Computed values

zinc-blende InP in F-43m, (110) surface, 6.3 Å film by LDA (remark: doubtful: it includes the strain energy of another functional's geometry) → E_surf 0.8 J/m2 [observed: surface energy 0.86 J/m² (single crystal, (110) face, indentation bend fracture)]
Ga3AsSb2 in I-4m2, neutral As vacancy, 30-atom cell by r2SCAN → average nearest-neighbor outward relaxation at the defect site -0.315 Å, maximum change in position of a host atom 0.471 Å
monoclinic In4GaP5 in Cm, V_P^× center (site 1 of 5), supercell size: 30 atoms, reference: pure elements by PBEsol (remark: doubtful) → energy of formation 2.2 eV
palmierite-type Ba3Nb2O8 by PBE → volume 18 Å3/atom [observed: volume 17.29 Å³/atom (diffraction)]
orthorhombic GaSBr in Pmmn, V_Ga^× center, supercell size: 24 atoms by HSE06@PBE → theoretical widest gap in the density of states around E_F 1.050 eV, theoretical HOMO-LUMO gap 0.756 eV, total magnetization of the cell 0.994 μB, largest single-site spin moment (m_max) 0.178 μB
(100) tetragonal LaPd2Ge2 surface in I4/mmm, thickness t = 6.6 Å by PET-MAD-S 1.6 (machine-learned potential) → E_surf 1.3 J/m2
trigonal HfSSe in P3m1 by PBE+D3(BJ) → lattice constant a 3.661 Å, unit-cell edge length c 23.64 Å
orthorhombic CaCl2 in Pnnm, Br substituting for Cl, 1 in 16 by PET-OMat-S+D3(BJ) (machine-learned potential) → substitution energy E_sub 0.6 eV